DFT results

vdW-DF-C09 predicts that ClLaSe in Pmmn has an average volume per atom of 28.7 Å3/atom. r2SCAN predicts that InGa3Al2As2Sb4 in P1 (+2% uniaxial strain along [010]) has a theoretical min. direct gap of 0.547 eV. LDA gives CaCl4Ge in C2/m (with the lattice vectors of CaSnCl4) a theoretical min. direct gap of 3.001 eV. r2SCAN+D3(BJ) gives AlSnTe3 in P-31m an orientationally averaged effective hole mass (harmonic average) of 0.531 m0. HSE06@PBE gives a sheet of WSSe (remark: doubtful) an electron affinity (EA) of 3.79 eV. PBEsol gives Cu2Ge3SiSr2 in Amm2 a θD from elastic constants of 334.0 K. PET-OMAD-S (machine-learned potential) predicts that AlAs5BGa3 in R3m (remark: without LO-TO splitting) has a highest-frequency Γ mode without LO–TO splitting of 621 cm⁻¹. BEEF-vdW predicts that NbSi2Ti3 in Cmcm has an E_f of -0.67 eV/atom. PBEsol+DMFT predicts that Ni3In in P63/mmc (at 4 GPa) has a maximum dynamically screened moment of a d shell in the paramagnetic state of 0.171 Bohr magnetons, a largest unscreened (instantaneous) d-shell local moment of 0.999 Bohr magnetons and a quasiparticle mass renormalization of 1.819. OFR2 gives Fe2NbS9Sr3 in P-3m1 a net spin moment of 0.47 μB per atom. PBEsol predicts that Ga2InN6Sc3 in Amm2 has a theoretical energy gap of 0.73 eV. HSE06 predicts that GaAl3P3Bi in R3m has an incompressibility of 75 GPa. PET-OMat-S (machine-learned potential) predicts that AuPt5 in P4/mmm has an average volume per atom of 16.0 Å3/atom. HSE06 predicts that LaO4Y2 in Cmcm (ε_biax = +1.5% in the (001) plane) (remark: doubtful: the average over energy may be far from the value at the Fermi level itself, and can even change the other way) has a near-Fermi-level density of states (DOS, window half-width ≈ 0.4 eV) of 0.147 states/eV per atom. PBEsol predicts that Al6AsP5 in Cm (-1% uniaxial strain along [001]) has an orientationally averaged effective hole mass (harmonic average) of 0.367 m0, an energy relative to the unstrained structure of 0.801 meV per atom and an applied uniaxial stress (σ > 0 for tension) of -1.189 GPa. r2SCAN+rVV10 gives Ge2SbScTe5 in P3m1 (at 2 GPa) a cell parameter a of 4.152 Å, a c of 16.81 Å, a density of 6.286 g/cm^3, an average nearest-neighbor distance of 2.894 Å, a minimum first-shell distance around Sb of 2.935 Å and a first-shell Sb bond distance (max.) of 3.211 Å. PBEsol predicts that Ca2AuC in Cmcm has an average volume per atom of 20.3 Å3/atom. HSE06 gives HgMg2SeTe4Zn2 in Cm a theoretical energy gap of 1.15 eV. MS-B86bl gives L12 Ni3Sn in Pm-3m (uniaxial [001] strain of +2.4%) a theoretical energy gap of 0.00 eV. In experiments on unstrained Ni3Sn (P63/mmc), the band gap is 0 eV (metallic, no gap). AM05 gives Ca2MgGeN in P4/mmm a near-Fermi-level density of states (DOS, window half-width ≈ 0.2 eV) of 0.475 states/eV per atom. r2SCAN predicts that CoNi3Pd3 in R3m has a net spin moment of 0.77 μB per atom. PBEsol predicts that Mg2Pb2Se5Zn in Imm2 has an average volume per atom of 29.8 Å3/atom. PBEsol gives Ca8H8SeTe3 in C2/m an average volume per atom of 17.8 Å3/atom. HSE06 predicts that TaCo in Immm has an average volume per atom of 14.1 Å3/atom.